First-principles data

Co3Rh (R-3m) was studied in GGA-PBE, where its avg. Fermi velocity vF equals 2.977 10⁵ m/s, its spin polarization near EF equals -53.40 %, its maximum atom-resolved spin moment equals 1.799 Bohr magnetons, its direction-averaged Drude plasma frequency equals 6.467 eV, its intraband plasma energy for polarisation parallel to the basal plane equals 6.718 eV and its Drude plasma frequency for light polarized along c equals 5.931 eV.

PbGeSi2O8 (C2) was studied in MACE-MPA-0+D3(BJ) (machine-learned potential), where its incompressibility equals 18 GPa.

Li2ZrN2 (P-3m1) was studied in GW (G0W0@PBE), where its calculated E_gap equals 2.4 eV.

defect chalcopyrite Ga2HgSe4 (uniaxial strain ε = -1.5% along [001]) was studied in MS2, where its reciprocal of the direction-averaged inverse hole effective mass equals 0.271 m_0.

AgYO3 (P63cm) (under 4 GPa) was studied in GGA-PBE, where its volume change equals -2.831 %.

Within LDA, 4H-Ge (P63/mmc) (+3.38% shear strain between [1-100] and [0001]) is found to have a lowest ω_opt(Γ) (< 0 if imaginary) of 49.86 cm-1.

akimotoite (MgSiO3) (R-3) (+3% biaxial strain in the (0001) plane) was studied in GGA-PBEsol, where its lowest ω_opt(Γ) (< 0 if imaginary) equals 268.4 cm-1.

ReWO6 (Pmma) (constrained to the WMoO6 lattice) was studied in HSE, where its calculated E_gap equals 0.0 eV.

In the lab, MgCl2 (P-3m1) shows a volume of 22.68 Å³/atom (diffraction). MgCl2 (P42/mnm) was studied in PET-MAD-S 1.6 (machine-learned potential), where its V/N equals 22 Å^3/atom.

Within PW91, BaTiCO (P3m1) (remark: doubtful) is found to have a me* of 1.52 m_0.

TaVGe4 (Pmc21) was studied in PET-OMat-S (machine-learned potential), where its V/N equals 16 Å^3/atom.

Within CHGNet 0.3.0 (machine-learned potential), Li2RhPtGa4 (R-3m) (+2% biaxial strain in the (0001) plane) is found to have a V/N of 15 Å^3/atom.